Compound & Space group & Case & measured & Method & Remark & Result \\
\hline
Li2HgSnTe4 & I-42m & Pb substituting for Sn, 1 in 4 & - & HSE06 & - & calculated widest gap near the Fermi level 0.876 eV; calculated gap between filled and empty levels 0.876 eV \\
orthorhombic perovskite barium titanate & - & neutral titanium on the barium site ($\mathrm{Ti_{Ba}}$), 30-atom host supercell & undoped BaTiO3 (tetragonal, P4mm): band gap = 3.3 eV & r2SCAN & - & calculated widest gap near the Fermi level 2.474 eV; calculated gap between filled and empty levels 0.000 eV \\
R-phase bismuth ferrite & - & gold at the iron position ($\mathrm{Au_{Fe}}$), 1/8 substitution & - & DD-PBE0 & - & calculated widest gap near the Fermi level 1.433 eV; calculated gap between filled and empty levels 1.433 eV; net spin moment of the cell 3 μB; largest spin moment on one atom 3.811 μB \\
chalcopyrite ZnGeP2 & I-42d & Pd substituting for Zn, 1 in 8 & undoped ZnGeP2 (I-42d): band gap = 2.2 eV & HSE06 & - & calculated widest gap near the Fermi level 1.238 eV; calculated gap between filled and empty levels 0.000 eV \\
InSnSe$_{3}$ & - & neutral tin on the selenium site ($\mathrm{Sn_{Se}}$) in a sheet, 30-atom host supercell & - & HSE06 & - & calculated widest gap near the Fermi level 1.252 eV; calculated gap between filled and empty levels 1.252 eV \\
SrLaFeSnO$_{6}$ & Pc & manganese at the iron position ($\mathrm{Mn_{Fe}}$), 1/4 substitution & - & HSE06 & not the ground state; doubtful & calculated widest gap near the Fermi level 2.421 eV \\
double perovskite MgLa$_{2}$GeO$_{6}$ & - & - & - & GW (G₀W₀@r2SCAN) & - & calculated widest gap near the Fermi level 6.976 eV; calculated gap between filled and empty levels 6.976 eV \\
MgZnSSe & Cm & aluminum at the zinc position ($\mathrm{Al_{Zn}}$) (site 1 of 3), 1/9 substitution & - & PBEsol & - & calculated widest gap near the Fermi level 2.010 eV; calculated gap between filled and empty levels 0.000 eV \\
InGa$_{4}$AlAs$_{6}$ & Pm & neutral gallium on the aluminum site ($\mathrm{Ga_{Al}}$), 48-atom host supercell & - & HSE06 & - & calculated widest gap near the Fermi level 1.141 eV; calculated gap between filled and empty levels 1.141 eV \\
Cu$_{2}$MoSe$_{4}$ & I-42m & tungsten at the molybdenum position ($\mathrm{W_{Mo}}$), 1/5 substitution & - & r2SCAN+rVV10 & - & calculated widest gap near the Fermi level 1.048 eV; calculated gap between filled and empty levels 1.048 eV \\
CsNaPtAs$_{2}$ & C2/c & neutral sodium monovacancy ($\mathrm{V_{Na}}$), 30-atom host supercell & - & r2SCAN+D3(BJ)-ATM & - & calculated widest gap near the Fermi level 1.021 eV; calculated gap between filled and empty levels 0.000 eV \\
In$_{3}$Ga$_{4}$P$_{3}$As$_{4}$ & R3m & cadmium at the indium position ($\mathrm{Cd_{In}}$) (next to 4 As), 1/9 substitution & - & r2SCAN0 & - & calculated widest gap near the Fermi level 0.668 eV; calculated gap between filled and empty levels 0.000 eV \\
arsenic triselenide (As$_{2}$Se$_{3}$) & - & bromine at the selenium position ($\mathrm{Br_{Se}}$) (3-fold site) in a sheet, 1/27 substitution & - & LDA & - & calculated widest gap near the Fermi level 0.677 eV; calculated gap between filled and empty levels 0.000 eV \\
Cd$_{4}$GeSe$_{6}$ & Cc & phosphorus at the selenium position ($\mathrm{P_{Se}}$) (site 1 of 6), 1/24 substitution & undoped Cd4GeSe6 (Cc): band gap = 1.77 eV (single crystal, direct, photocurrent quantum yield spectra) & HSE06 & - & calculated widest gap near the Fermi level 1.426 eV; calculated gap between filled and empty levels 1.426 eV; net spin moment of the cell 1 μB; largest spin moment on one atom 0.424 μB \\
K2PtTe2 & C2/m & - & - & HSE06 & - & calculated widest gap near the Fermi level 1.562 eV; calculated gap between filled and empty levels 1.562 eV \\
ScHf$_{2}$NbO$_{8}$ & C2 & nitrogen at the oxygen position ($\mathrm{N_{O}}$) (4-fold site), 1/16 substitution & - & HSE06 & - & calculated widest gap near the Fermi level 2.126 eV; calculated gap between filled and empty levels 1.888 eV; net spin moment of the cell 1 μB; largest spin moment on one atom 0.575 μB \\
PtPd$_{2}$Te$_{3}$Se$_{3}$ & - & neutral platinum on the tellurium site ($\mathrm{Pt_{Te}}$) in a sheet, 36-atom host supercell & - & HSE06 & - & calculated widest gap near the Fermi level 1.121 eV; calculated gap between filled and empty levels 1.121 eV \\
CdZn$_{3}$Se$_{2}$Te$_{2}$ & Amm2 & - & - & HSEsol & - & calculated widest gap near the Fermi level 1.508 eV; calculated gap between filled and empty levels 1.508 eV \\
In4AlP3As2 & Imm2 & neutral Al-on-As antisite, 30-atom cell & - & HSE06 & - & calculated widest gap near the Fermi level 0.381 eV; calculated gap between filled and empty levels 0.000 eV \\
Sc$_{3}$In$_{3}$Ga$_{2}$N$_{8}$ & Cm & neutral gallium on the indium site ($\mathrm{Ga_{In}}$) (site 3 of 3), 48-atom host supercell & - & HSE06 & - & calculated widest gap near the Fermi level 2.391 eV; calculated gap between filled and empty levels 2.391 eV \\
sodium hexafluorozirconate (Na$_{2}$ZrF$_{6}$) & P-31m & - & - & HSE06 & - & calculated widest gap near the Fermi level 9.336 eV; calculated gap between filled and empty levels 9.336 eV \\
In$_{3}$AlAs$_{4}$ & Amm2 & neutral arsenic monovacancy ($\mathrm{V_{As}}$) (next to 2 Al and 2 In), 32-atom host supercell & - & DD-PBE0 & - & calculated widest gap near the Fermi level 0.319 eV; net spin moment of the cell 0.999 μB; largest spin moment on one atom 0.074 μB \\
B20 RuGe & P2$_{1}$3 & tin at the germanium position ($\mathrm{Sn_{Ge}}$), 1/16 substitution & undoped RuGe (B20 cubic, P213): band gap = 0.15 eV (ceramic, electrical resistivity) & r2SCANh & - & calculated widest gap near the Fermi level 0.525 eV; calculated gap between filled and empty levels 0.525 eV \\
Cs$_{4}$Cu$_{2}$SbBi & Amm2 & mercury at the copper position ($\mathrm{Hg_{Cu}}$), 1/8 substitution & - & HLE16 & doubtful: the cells may be in different spin or electronic states, so their differences needn't come from the stated change & calculated widest gap near the Fermi level 0.896 eV; calculated gap between filled and empty levels 0.000 eV \\
InGaSb$_{2}$ & I-42d & zinc at the indium position ($\mathrm{Zn_{In}}$), 1/8 substitution & undoped Ga0.5In0.5Sb (alloy, F-43m): band gap = 0.43 eV & HSE06 & - & calculated widest gap near the Fermi level 0.571 eV; calculated gap between filled and empty levels 0.000 eV \\
hexagonal perovskite Ba$_{5}$Ta$_{4}$O$_{15}$ & - & - & band gap = 3.98 eV (powder, UV-vis diffuse reflectance) & HISS & - & calculated widest gap near the Fermi level 5.392 eV; calculated gap between filled and empty levels 5.392 eV \\
Pb3CdSSe3 & P1 & - & - & DD-RSH-CAM & - & calculated widest gap near the Fermi level 1.215 eV; calculated gap between filled and empty levels 1.215 eV \\
β-strontium aluminate & P6$_{3}$ & phosphorus at the oxygen position ($\mathrm{P_{O}}$) (site 2 of 4), 1/24 substitution & undoped SrAl2O4 (P21): optical gap = 6.5 eV (onset of fundamental absorption in VUV spectra) & LDA & - & calculated widest gap near the Fermi level 2.075 eV; calculated gap between filled and empty levels 0.566 eV \\
Zn$_{3}$S$_{2}$Se & P6$_{3}$mc & tellurium at the sulfur position ($\mathrm{Te_{S}}$) (site 1 of 2), 1/16 substitution & - & HSE06 & - & calculated widest gap near the Fermi level 2.653 eV; calculated gap between filled and empty levels 2.653 eV \\
copper indium telluride (CuInTe$_{2}$) & I-42d & tungsten at the indium position ($\mathrm{W_{In}}$), with 10% tungsten & undoped CuInTe2 (chalcopyrite, I-42d): band gap = 0.95 eV (298 K) & DD-PBE0 & - & calculated widest gap near the Fermi level 0.327 eV; calculated gap between filled and empty levels 0.327 eV; net spin moment of the cell 1 μB; largest spin moment on one atom 0.685 μB \\
pyrite-type lead dioxide & - & - & PbO2 (β, P42/mnm): optical gap = 1.7 eV & LC-ωPBE & - & calculated widest gap near the Fermi level 4.381 eV; calculated gap between filled and empty levels 4.381 eV \\
CsYZnTe3 & Cmcm & As substituting for Te (6-fold site), 1 in 18 & - & r2SCAN & - & calculated widest gap near the Fermi level 1.720 eV; calculated gap between filled and empty levels 0.000 eV \\